Task: estimate the DFT (PBE) result for InBP2 (R3m) (biaxial ε∥ = -1.5%, (10-10) plane).
Answer: lattice parameter a 3.709 Å, unit cell dimension c 37.17 Å, crystallographic density Dx 4.281 g/cm^3, average nearest-neighbor distance ⟨dNN⟩ 2.154 Å, shortest In–neighbor distance in the first coordination shell 2.432 Å and longest In bond length in the first coordination shell 2.517 Å

Task: estimate the rev-vdW-DF2 result for Ni2PAsSe6 (Cm) (biaxial ε∥ = -3.6%, (001) plane).
Answer: cell volume per atom 20.0 Å³/atom

Task: estimate the BLYP result for CrN (I4/mmm).
Answer: cell volume per atom 9.3 Å³/atom
In experiments on CrN (Fm-3m), the volume is 8.92 Å³/atom (diffraction).

Q: What does rev-vdW-DF2 give for Cr2O5 (Pmmn) (remark: doubtful)?
A: The heat of formation is -1.87 eV per atom.

Task: estimate the DFT (PBEsol) result for TiZrHf2O8 (P-42m) (biaxial ε∥ = +2.4%, (001) plane).
Answer: energy relative to the unstrained structure 16.15 meV atom⁻¹ and mean biaxial stress (tension positive) 10.11 GPa

Task: estimate the DFT (PBEsol) result for MoW6 (Fmmm).
Answer: heat of formation 0.00 eV per atom

Q: What does DFT (PBE) give for an atomically thin sheet of Bi3GaIn2S9 (remark: doubtful)?
A: The IP is 6.49 eV.

Q: What does MACE-MPA-0 (machine-learned potential) give for ScYTi2O6 (P3m1) (remark: without LO-TO splitting)?
A: The maximum zone-center phonon frequency (no LO-TO splitting) is 489 cm-1.

Task: estimate the vdW-DF2 result for NaSbO3 (Cmcm) (remark: doubtful).
Answer: reciprocal of the direction-averaged inverse hole effective mass 1.579 m_0

Q: What does SevenNet-0 (machine-learned potential) give for SnPbLa2O6 (R-3)?
A: The elastic constant C44 is 28.83 GPa, the Poisson's ratio (Voigt–Reuss–Hill average) is 0.309, the longitudinal acoustic velocity (polycrystalline average) is 4.274 km s⁻¹, the speed of sound (shear waves, polycrystal) is 2.248 km s⁻¹ and the Debye temperature from elastic constants is 293.7 K.

Q: What does MACE-MPA-0 (machine-learned potential) give for Al2In4Sb2PN3 (Pm)?
A: The heat of formation is -0.20 eV per atom.

Q: What does PBEsol+SOC give for B1 HfN?
A: The mean density of states in a window of roughly ±0.2 eV centred on EF is 0.308 states/eV per atom and the average band velocity magnitude at EF is 10.62 10⁵ m/s.

Task: estimate the DFT (PBE) result for W3Ti2 (Fmmm) (-2.25% (010) biaxial strain, out-of-plane dimension fixed).
Answer: theoretical energy gap 0.00 eV

Task: estimate the PBEsol0 result for cubic BiLi3 (ε_[111] = -1.5%, uniaxial).
Answer: theoretical minimum direct energy gap 2.277 eV

Q: What does DFT (PBE) give for InN (F-43m) (biaxial ε∥ = -2.4%, (001) plane) (remark: without LO-TO splitting)?
A: The maximum zone-center phonon frequency (no LO-TO splitting) is 461 cm-1.
Measurements on InN (F-43m) find a highest zone-centre phonon of 457 cm⁻¹ (film, Raman scattering).

Q: What does DFT (PBE) give for a sheet of Hf2S2SeTe (remark: doubtful)?
A: The mean density of states in a window of roughly ±0.2 eV centred on EF is 0.100 states/eV per atom.